Computed values

Crystal	Space group	Case	Functional	Remark	Conduction band minimum below the vacuum level [eV]	experiment
Hg2CdTe3	Imm2, orthorhombic	(010)-oriented surface, 13.8 Å film	AM05	-	4.08	-
LaYO3	P3m1	(11-20) surface, 3.8 Å film	DFT (PBE)	-	1.42	-
r-boron nitride	R3m, rhombohedral	2D slab, 3 layers	DFT-LDA	doubtful	1.79	BN (cubic, F-43m): electron affinity -0.3 eV
In8Te4SeS3	-	2D slab	DFT (r2SCAN)	doubtful	4.02	-
BiSbSe3	Pnma, orthorhombic	(100)-oriented surface, 5.8 Å film	PBEsol+D3(BJ)	-	4.39	-
GaIn2PAs2	Cm, monoclinic	(010)-oriented surface, 8.3 Å film	WC	-	3.78	-
cadmium chloride (CdCl2)	R-3m, rhombohedral	2D slab, 1 layer	PBE+D3	-	3.94	-
carbon (C)	-	Li_C in a sheet, 2.08% Li	DFT (r2SCAN)	doubtful	4.19	-
HZO (HfZrO4)	I4_1/a, tetragonal	(110)-oriented surface, 7.1 Å film	DFT (PBEsol)	-	2.28	-
ilmenite-type lithium niobate	-	(10-11)-oriented surface, 4.3 Å film	rev-vdW-DF2	-	4.25	LiNbO3 (R3c): electron affinity 1.5 eV
Al6As3SbP2	Cm	(010) surface, 18.1 Å film	DFT (PBEsol)	-	4.52	-
anticotunnite sodium sulphide	-	(001)-oriented surface, 8.3 Å film	DFT (PBEsol)	-	1.87	-
γ-P3N5	Imm2	(100) surface, 5.2 Å film	hybrid DFT (HSE06)	-	4.47	-
AuGaTe2	R3m	(11-20) surface, 4.5 Å film	DFT (PBE)	-	3.84	-
MoWS4	C2/m, monoclinic	2D slab, 2 layers	DFT (PBE)	-	4.14	-
CrSiTe3	-	sheet	DFT (PBE)	-	4.43	-
PdPtSe4	P2_1/c, monoclinic	(001)-oriented surface, 5.9 Å film	DFT (PBE)	-	4.20	-
GaIn3S4	Cm, monoclinic	2D slab, 2 layers	DFT-LDA	doubtful	4.74	-
CrCl3	C2/m	sheet, 2 layers	rev-vdW-DF2	-	5.05	-
SnGe2SeTe2	P3m1	(11-20) surface, 4.2 Å film	LAK	-	3.84	-
Bi2Sb2SeSTe4	-	neutral v_Te (site 4 of 4) in a sheet, 20-atom cell	PBE0@PBE	doubtful	4.67	-
HfSSe	-	neutral v_Hf (next to 1 S and 5 Se) in a sheet, 27-atom cell	DFT (r2SCAN)	doubtful	4.75	-
4H-silicon carbide	-	(10-10)-oriented surface, 10.7 Å film, hydrogen-capped	BLYP	-	1.99	-
GaIn2AsSb2	P3m1, trigonal	(11-20)-oriented surface, 4.5 Å film	DFT-LDA	-	3.86	-
Hg2SSe	P3m1, trigonal	(11-20)-oriented surface, 10.6 Å film	DFT (r2SCAN)	-	4.92	-
Mo3S4Se2	-	neutral S-on-Se antisite (site 2 of 2) in a sheet, 27-atom cell	RPBE	doubtful	3.83	-
Al2Sc3N5	C2/m, monoclinic	(100)-oriented surface, 13.2 Å film	DFT (PBEsol)	-	3.17	-
wurtzite cadmium sulphide	P6_3mc, hexagonal	(11-20)-oriented surface, 8.4 Å film	PBE0@PBE	-	3.73	CdS (P63mc): electron affinity 4.5 eV (approximate value)
2H-WTe2	P63/mmc	sheet, 3 layers	rev-vdW-DF2	-	3.91	-
rock-salt CaTe	Fm-3m	(110) surface, 8.9 Å film	DFT (PBEsol)	-	2.90	CaTe (Fm-3m): electron affinity 3.53 eV (temperature dependence of conductivity and thermionic emission)
Ga3P2Sb	Imm2	(010) surface, 12.2 Å film	r2SCAN+rVV10	-	4.09	-
beta-cesium chloride	-	(110)-oriented surface, 4.9 Å film	PBEsol+D3(BJ)	-	1.16	-